Simulation summary

With r2SCAN+U, we obtain for α-MnMoO4-type chromium(III) vanadate [#12] a net spin moment of 0.00 μB/atom.
Calculations on CoMnLaSi2 [#129] with r2SCAN yield a computed bandgap of 0.00 eV.
Calculations on a (10-1) slab of Tc4Li2O9 [#15] with r2SCAN yield a γ_surf of 1.54 J m-2.
Calculations on Au2Pd2Ni [#12] with r2SCAN yield a largest atom-resolved magnetic moment of 1.08 μB, a saturation magnetic polarisation Js of 0.18 T, a magnitude of the spin polarization at the Fermi level of 52 % and a magnetic energy difference ΔE = E_other − EFM (lowest-energy other order) of 9 meV per magnetic atom.
Calculations on BaInNb2N5 [Pnma] with r2SCAN yield a density ρ of 5.78 g cm⁻³, an energy above the convex hull of competing phases of 14 meV/atom and a cohesive energy Ec of 5.52 eV/atom.
Calculations on TiMn2O6 [#31] with r2SCAN yield a bulk elastic modulus of 180 GPa.
With r2SCAN, we obtain for Sn2InV9 [#63] a mean atomic volume of 15.5 Å³ per atom.
With r2SCAN+rVV10, we obtain for SnPtO [#166] a formation enthalpy of -0.70 eV/atom.
Calculations on HgSc2SiO6 [P-1] with r2SCAN+rVV10 yield a computed bandgap of 3.50 eV.
With r2SCAN+rVV10, we obtain for WSnO3 [#63] a density ρ of 7.20 g cm⁻³, an energy above the convex hull of competing phases of 107 meV/atom, a cohesive energy Ec of 5.88 eV/atom and a N(EF) of 0.14 per eV per atom.
With r2SCAN+rVV10, we obtain for AuCu3Cs4Te14Se2 [#1] a mean atomic volume of 34.4 Å³ per atom.
With r2SCAN, we obtain for barium diiodide (BaI2) [#225] a net spin moment of 0.00 μB/atom.
With r2SCANh, we obtain for Cu2CaO3 [#15] a mean atomic volume of 11.5 Å³ per atom.
Calculations on elemental antimony (Sb) [#166] with r2SCAN+D4 yield a formation enthalpy of 0.03 eV/atom. Experimentally, Sb (amorphous, IV, explosive) has a formation enthalpy of 2.54 kcal/mol, or 0.11 eV/atom (298 K, relative to crystalline Sb III).
Calculations on Ga2Si2O7 [#2] with r2SCAN yield an elastic shear modulus of 72.3 GPa and a modulus of elasticity of 185 GPa.
Calculations on delafossite-type copper tantalum nitride with B3LYP yield a computed minimum vertical gap between the valence and conduction bands of 2.27 eV, a computed Eg^SOC of 1.92 eV, a density ρ of 8.86 g cm⁻³ and an energy above the convex hull of competing phases of 125 meV/atom. Experimentally, it has a band gap of 1.5 eV (delafossite, powder, diffuse reflectance).
Calculations on IrRb3O4 [#139] with r2SCAN yield a formation enthalpy of -1.36 eV/atom.
Calculations on Pd3Sc7H8 [#123] with r2SCAN yield a density ρ of 4.96 g cm⁻³, an energy above the convex hull of competing phases of 3 meV/atom, a cohesive energy Ec of 4.09 eV/atom and a N(EF) of 0.35 per eV per atom.
With r2SCAN+rVV10, we obtain for Bi4Al3Ta3 [#156] a density ρ of 10.41 g cm⁻³, an energy above the convex hull of competing phases of 106 meV/atom, a cohesive energy Ec of 4.73 eV/atom and a N(EF) of 0.66 per eV per atom.
Calculations on WSb2F [P-1] with r2SCAN+rVV10 yield a net spin moment of 0.00 μB/atom.
Calculations on YbFeO3 [R3c] with r2SCAN yield a mean atomic volume of 11.5 Å³ per atom. In the lab, YbFeO3 (Pnma) shows a volume of 11.01 Å³/atom (diffraction).
Calculations on zirconium(IV) bromide (ZrBr4) [#13] with diffusion Monte Carlo on cohesion (with LDA's fixed nodes, against r2SCAN+rVV10) yield a cohesive energy correction ΔE_coh from diffusion quantum Monte Carlo of -0.02 eV/atom.
With r2SCAN, we obtain for ZrGe2N4 [#166] a mean atomic volume of 12.2 Å³ per atom.
Calculations on Ni3GeS5 [#11] with r2SCAN+rVV10 yield a formation enthalpy of -0.47 eV/atom.